Simulation summary

| formula | space group | system | functional | result | experiment |
|---|---|---|---|---|---|
| scandium orthoaluminate | P2_1/m | biaxial ε∥ = +3%, (100) plane | DFT (PBEsol) | volume 12.1 Å³/atom | unstrained ScAlO3 (Pnma): volume 9.30 Å³/atom (283 K, diffraction) |
| As1 Ru2 Si1 Y1 | I4mm | - | MACE-MPA-0 (machine-learned potential) | bulk modulus 132 GPa | - |